First-principles data

PBE0@PBE predicts that defect chalcopyrite cadmium aluminum selenide (+1.6% biaxial strain in the (001) plane) has a theoretical E_gap of 3.63 eV. Experiment gives unstrained CdAl2Se4 (I-4) a band gap of 3.07 eV (single crystal, 85 K, transmittance and reflectance).
DFT-PBEsol predicts that AlInO3 (R3) has a V/N of 11.2 Å³ per atom.
PBE+D3(BJ) gives HfNbSe2Te2 (P3m1) a density of 7.627 g/cm^3, an average distance from each atom to its closest neighbor of 2.698 angstrom, a cell length a of 3.626 angstrom, a c-axis length of 13.09 angstrom and an average distance from the Hf site to its 6 nearest neighbors of 2.765 angstrom.
DFT-PBEsol predicts that AlRuLa2O6 (P4/mmm) has a V/N of 11.4 Å³ per atom.